First-principles data

compound & space group & case & method & remark & result & measured \\
\hline
wulfenite (PbMoO$_{4}$) & #88 & - & r2SCAN+rVV10 & - & volume 14.7 Å³ per atom & volume = 14.88 Å³/atom (diffraction) \\
In$_{2}$Ga$_{3}$As$_{4}$Bi & #119 & - & r2SCAN & - & volume 26.7 Å³ per atom & - \\
CsCdCl2Br & P4/mmm & - & r2SCAN+D4 & - & volume 30.4 Å³ per atom & - \\
Cd3ZnS2Te2 & P3m1 & at 1.5 GPa & Stillinger-Weber (force field) & without LO-TO splitting & highest zone-center phonon frequency 417 cm⁻¹ & - \\